PBE0@PBE predicts that ordered Ga0.5Al0.5N(110) [P4/mmm, No. 123] (18.6 Å thick) has an ionization energy of 5.51 eV.
DFT-LDA predicts that CaI2(001) [Pnnm, No. 58] (6.8 Å thick) has an ionization energy of 5.84 eV.
DFT-LDA gives a slab cut parallel to the (110) plane of SiS2 (~10 Å thick, outermost S replaced by Se) an ionization energy of 6.13 eV.
DFT-LDA gives a 2D sheet of rhombohedral MoS2 (5L) (remark: doubtful) an ionization energy of 5.20 eV. When MoS2 (2H monolayer, P63/mmc) is measured, the ionisation energy is 6.02 eV (monolayer, UPS).